Ti2Ga in P6_3/mmc, no. 194, (10-10) slab, 11.6 Å film
functional: PBE
work function: 3.85 eV

Ge2Si5C in Pmm2, no. 25, neutral carbon vacancy (V_C), 32-atom cell, from the pure elements
functional: PBE+D3(BJ)
remark: doubtful: it includes the strain energy of another functional's geometry
formation energy: 0.77 eV

zinc-blende CdTe in F-43m
functional: PBEsol0
calculated band gap: 2.09 eV
experimental value: band gap = 1.44 eV

Cd3HgZnTe5 in Cm, no. 8, (010) slab, 9.1 Å film
functional: PBE
electron affinity: 3.74 eV

zinc-blende AlP in F-43m, (110) surface, 7.8 Å film
functional: r²SCAN
ionization energy: 6.03 eV

cubic SrF2, (110) slab, 8.2 Å film
functional: HSE06@PBE
calculated band gap: 7.57 eV

Ge3Si3N8 in P-6, no. 174, neutral nitrogen vacancy (V_N) (next to 2 Ge and 1 Si), 28-atom cell
functional: PBE
remark: doubtful
net spin moment of the cell: 0.333 μB
largest spin moment on one atom: 0.076 μB

Mo3B2 in P4/mbm, no. 127
functional: r²SCAN
calculated band gap: 0.00 eV

SrCaOsH6 in F-43m, no. 216, substitutional rhenium on the osmium site (Re_Os), 1 in 4
functional: r²SCAN
net spin moment of the cell: 1 μB
largest spin moment on one atom: 0.904 μB

M'-YTaO4 in P2/c, neutral O vacancy (3-fold site), 24-atom cell, from the pure elements
functional: SevenNet-l3i5 (machine-learned potential)
formation energy: 6.88 eV

Mo2N in R-3m, (11-20) surface, 4.3 Å film
functional: RPBE
density of states within about 0.2 eV of the Fermi level: 0.804 states/eV per atom

Ga2SeS in Cm, no. 8, 2D sheet, 4 layers
functional: PBE+D3(BJ)
cleavage energy: 0.30 J/m²